Computed values

In4BP3Sb2 in Cm was studied in DFT (PBEsol), where its transverse speed of sound in a polycrystal equals 2.458 km/s and its elastic Debye temperature equals 278.1 K.
BaCsH₆Ir in F-43m was studied in DFT-LDA (remark: doubtful), where its electron effective mass equals 1.18 m_e.
Within HSE06 hybrid DFT, gallium(III) antimonide (GaSb) in P4₂/mnm is found to have a computed band gap of 0.71 eV. In the lab, GaSb (sphalerite, F-43m) shows a band gap of 0.7 eV.
GdScO3 in Pnma (-3% uniaxial strain along [001]) was studied in HSE06 hybrid DFT, where its magnetic moment equals 1.40 μB/atom.
K3BiSe4 in Cmmm was studied in HSE06 hybrid DFT (remark: doubtful), where its density of states within about 0.2 eV of the Fermi level equals 0.340 states/eV per atom.
Within r2SCAN meta-GGA, InN₂Sc in P4/nmm is found to have a formation energy of -1.06 eV/atom.
GaI₅Na₄ in I4/m was studied in MACE-MPA-0 (machine-learned potential), where its volume equals 35.5 Å³/atom.
Be2CdZnSe4 in P3m1 was studied in DFT (PBEsol) (remark: doubtful), where its static dielectric constant equals 9.3.
Within r2SCAN meta-GGA, β-trigermanium tetranitride in P6₃/m (applied [1-100]–[11-20] shear of +1.2%) (remark: without LO-TO splitting) is found to have a highest zone-center phonon of 916 cm-1. In the lab, unstrained Ge3N4 (Fd-3m) shows a highest zone-centre phonon of 856 cm⁻¹ (powder, Raman spectroscopy).
Within HSE06 hybrid DFT, Hf2ZrCN2 in I4/mmm is found to have a computed band gap of 0.00 eV.
silicon(IV) oxide (SiO₂) in P6₃22 (+2.4% axial strain in the [0001] direction) was studied in non-SCC DFTB (tight binding), where its volume equals 14.8 Å³/atom. In experiments on unstrained SiO2 (P3221), the volume is 12.58 Å³/atom (298 K, diffraction).
Within HSE06 hybrid DFT, CdHg₂Te₄Zn in P-4m2 ((110) plane strained biaxially by +2%) is found to have a computed smallest direct gap of 0.604 eV, an energy relative to the unstrained cell of 3.846 meV/atom and a mean in-plane stress, positive in tension of 0.902 GPa.